r2SCAN+rVV10 run on Cl4LiOTa in C2/c, no. 15 finished: atomic volume = 20.7 Å^3/atom
r2SCAN run on Pd2SbTe in P-6m2 finished: enthalpy of formation = -0.40 eV atom⁻¹
r2SCAN run on LaLuOs4B4 in F222 finished: compression modulus = 205 GPa
r2SCAN run on NNaO3 in P-1, no. 2 finished: theoretical density = 2.22 g/cm³, cohesive energy = 3.85 eV atom⁻¹ [measured: NNaO3 (R-3c): density 2.26 g/cm³ (solid), cohesive energy 1795.4 kJ/mol, or 3.7216 eV per atom (enthalpy of atomisation at 298.15 K)]
PBE run on Al2LaZn2 in I4/mmm, no. 139 finished: atomic volume = 20.1 Å^3/atom [measured: volume 20.29 Å³/atom (diffraction)]
PBE run on LuNO5Ta2 in C2, no. 5 finished: enthalpy of formation = -2.66 eV atom⁻¹
rev-vdW-DF2 run on BiIS in P3m1, no. 156 finished: net magnetic moment μ = 0.00 μ_B/atom
r2SCAN run on O6PtSeZn in P312, no. 149 finished: theoretical density = 7.60 g/cm³, energy relative to competing phases = 71 meV/atom, cohesive energy = 3.80 eV atom⁻¹
r2SCAN+rVV10 run on Cs2HgPt in Fm-3m, no. 225 finished: theoretical density = 7.78 g/cm³, cohesive energy = 2.15 eV atom⁻¹
r2SCAN+rVV10 run on NaSnAs in R3m finished: net magnetic moment μ = 0.00 μ_B/atom
PBE run on CrHO2 in Pmn21, no. 31 finished: theoretical density = 4.45 g/cm³, cohesive energy = 4.77 eV atom⁻¹ [measured: CrHO2 (bracewellite, Pnma): density 4.286 g/cm³ (calculated from X-ray cell)]
r2SCAN run on AlNbV2 in Fm-3m, no. 225 finished: theoretical density = 5.94 g/cm³, energy relative to competing phases = -57 meV/atom, cohesive energy = 5.18 eV atom⁻¹
r2SCAN+U run on BaFeLaO6Pb in P21, no. 4 finished: theoretical density = 7.57 g/cm³
r2SCAN run on Rb9K28Cl37 in P-4m2 finished: theoretical density = 1.98 g/cm³, energy relative to competing phases = 40 meV/atom, cohesive energy = 3.26 eV atom⁻¹
PBEsol run on AlOZr3 in Pm-3m, no. 221 finished: atomic volume = 17.0 Å^3/atom
PBE run on cubic Na3SbSe4 finished: enthalpy of formation = -0.73 eV atom⁻¹
r2SCAN run on GdRh in Pm-3m finished: maximum local magnetic moment = 7.08 Bohr magnetons, magnetization = 1.98 T, absolute DOS spin polarization at EF = 1 %, FM stabilisation energy against the most favourable competing order = 12.2 meV per magnetic atom [measured: GdRh (phase not stated): saturation moment per atom 3.3 μB (4.2 K)]
r2SCAN run on B5HYZr2 in R-3m, no. 166 finished: atomic volume = 10.7 Å^3/atom
HSE06 run on F6RbTa in R-3, no. 148 finished: calculated smallest valence-to-conduction band separation at the same k-point = 8.63 eV
r2SCAN run on AlGeNa in P4/nmm, no. 129 finished: enthalpy of formation = -0.26 eV atom⁻¹
PBE run on Ta3WC3 in R3m, compare: mixture finished: V_atom (PBE) = 12.13 Å^3/atom, GGA-PBE formation energy E_form = -0.488 eV atom⁻¹
PBEsol+DMFT at 600 K, paramagnetic run on Fe2MnO4 in Imma, no. 74, double counting: following, kelvin: 600 finished: DMFT spectral gap in the paramagnetic state = 4.4 eV, max. long-lived local moment mz (DMFT, PM phase) = 4.8 Bohr magnetons, largest DMFT instantaneous on-site magnetic moment (z component) = 4.80 Bohr magnetons [measured: Fe2MnO4 (Fd-3m): band gap 1.5 eV (nanostructure, 6 nm, diffuse reflectance)]
PBE run on CLaW in P4/nmm, no. 129 finished: atomic volume = 20.4 Å^3/atom
PBE run on As4Mo5 in I4/m, no. 87 finished: enthalpy of formation = -0.28 eV atom⁻¹